{"compound": "tetragonal VNi2Si2", "space_group": "I4/mmm, No. 139", "method": "MACE-MPA-0 (machine-learned potential)", "volume per atom [Å3/atom]": 12.4}
{"compound": "orthorhombic K3RbI4", "space_group": "Cmmm, No. 65", "method": "DFT (r2SCAN)", "volume per atom [Å3/atom]": 46.1}
{"compound": "orthorhombic Mg2ZrGeN4", "space_group": "Pmn21, No. 31", "method": "DFT (r2SCAN)", "volume per atom [Å3/atom]": 12.9}
{"compound": "ScTa3Zr2", "space_group": "P-62m", "method": "hybrid DFT (HSE06)", "volume per atom [Å3/atom]": 20.6}
{"compound": "tetragonal Ca2Ag2SeTeF2", "space_group": "P4mm, No. 99", "method": "hybrid DFT (HSE06)", "volume per atom [Å3/atom]": 19.8}
{"compound": "tetragonal Ta3Cu", "space_group": "P4/mmm, No. 123", "method": "PET-OMat-S (machine-learned potential)", "volume per atom [Å3/atom]": 16.7}
{"compound": "monoclinic ZrS2Br2", "space_group": "C2/m, No. 12", "system": "-1% biaxial strain parallel to (001)", "method": "HSE06+D3", "volume per atom [Å3/atom]": 26.8}
{"compound": "tetragonal bismuth oxyselenide", "space_group": "I4/mmm, No. 139", "system": "pressurized to 2.5 GPa", "method": "DFT (LDA)", "volume per atom [Å3/atom]": 17.2, "experiment": "Bi2O2Se (I4/mmm) at ambient pressure: volume = 18.49 Å³/atom (diffraction)"}
{"compound": "rhombohedral Sc3Bi2", "space_group": "R-3m, No. 166", "method": "OFR2", "volume per atom [Å3/atom]": 26.4}
{"compound": "Y4PdZn", "space_group": "P4/mmm", "method": "OFR2", "volume per atom [Å3/atom]": 25.4}
{"compound": "tetragonal AgCuIn2Se4", "space_group": "I-42m, No. 121", "method": "PET-OMat-S (machine-learned potential)", "volume per atom [Å3/atom]": 27.1}
{"compound": "laitakarite (Bi4Se3)", "system": "-4.5% axial strain in the [1-100] direction", "method": "MACE-MPA-0+D3(BJ) (machine-learned potential)", "volume per atom [Å3/atom]": 29.8, "experiment": "unstrained Bi4Se3 (R-3m): volume = 30.08 Å³/atom (diffraction)"}
{"compound": "tetragonal Cd2GeSe4", "space_group": "I-42m, No. 121", "system": "+0.8% biaxial strain parallel to (001)", "method": "MACE-MPA-0 (machine-learned potential)", "volume per atom [Å3/atom]": 30.1}
{"compound": "tetragonal VNbWC3", "space_group": "I4mm, No. 107", "system": "+0.5% axial strain in the [100] direction", "method": "DFT (r2SCAN)", "volume per atom [Å3/atom]": 10.3}
{"compound": "monoclinic NbPtGe", "space_group": "P21/m, No. 11", "method": "BEEF-vdW", "volume per atom [Å3/atom]": 16.6}
{"compound": "monoclinic stannous sulfide", "space_group": "P21/m, No. 11", "method": "vdW-DF2", "volume per atom [Å3/atom]": 29.2, "experiment": "SnS (Pnma): volume = 24.54 Å³/atom (diffraction)"}
{"compound": "SrCaPtAg", "space_group": "C2", "method": "DFT (PBEsol)", "volume per atom [Å3/atom]": 25.6}
{"compound": "orthorhombic Y2PtP", "space_group": "Amm2, No. 38", "method": "hybrid DFT (HSE06)", "volume per atom [Å3/atom]": 21.5}
{"compound": "tetragonal Ba4MgTe5", "space_group": "I4/mmm, No. 139", "method": "DFT (PBEsol)", "volume per atom [Å3/atom]": 39.2}
{"compound": "cubic Be3HgTe4", "space_group": "P-43m, No. 215", "method": "DFT (PBEsol)", "volume per atom [Å3/atom]": 25.0}
{"compound": "tetragonal LiAg3I4", "space_group": "I-42m, No. 121", "method": "optB88-vdW", "volume per atom [Å3/atom]": 36.0}
{"compound": "hexagonal Ru3Ni3Ge2Si", "space_group": "P-62m, No. 189", "method": "DFT (PBEsol)", "volume per atom [Å3/atom]": 12.3}
{"compound": "CaSc3", "space_group": "P-6m2", "method": "PET-OMAD-S (machine-learned potential)", "volume per atom [Å3/atom]": 26.6}
{"compound": "orthorhombic VPd", "space_group": "Pmma, No. 51", "system": "-0.75% axial strain in the [100] direction", "method": "MACE-MPA-0 (machine-learned potential)", "volume per atom [Å3/atom]": 14.2}